Ga2Te2Se in Cc; r2SCAN+rVV10; m*_DOS,e 0.73 m_0; lightest principal electron mass 0.23 m_0; m*e along the heaviest axis 0.56 m_0; vertical energy gap from the conduction band edge to the next band up 0.20 eV; hole density-of-states effective mass 1.50 m_0; hole effective mass in the lightest direction 0.43 m_0
Sr2H3I in P-3m1; r²SCAN; V/N 19.9 Å³/atom
SrGeH in Cmcm; r²SCAN; r2SCAN square-wire resistivity ρ (w = 8 nm, T = 300 K) 34.2 uOhm cm
LiMnSb in P4/nmm; r2SCAN+rVV10; m*_DOS,e 1.15 m_0; lightest principal electron mass 0.58 m_0; m*e along the heaviest axis 0.79 m_0; vertical energy gap from the conduction band edge to the next band up 0.00 eV; hole density-of-states effective mass 1.72 m_0; hole effective mass in the lightest direction 0.54 m_0
LuZr3Ni2 in Cmmm; r²SCAN; V/N 19.0 Å³/atom
Na3HoCl6 in R3; r²SCAN (remark: without LO-TO splitting); top zone-centre optical mode 269 1/cm
KAs4O6Cl in P6/mmm; rev-vdW-DF2; V/N 17.8 Å³/atom; vs experiment: volume = 17.68 Å³/atom (diffraction)
Rh2IrPt4Cu2 in Immm, wavelength: 633, thickness: 10; PBEsol, from the optical spectrum; Drude plasma energy ħω_p 4.75 eV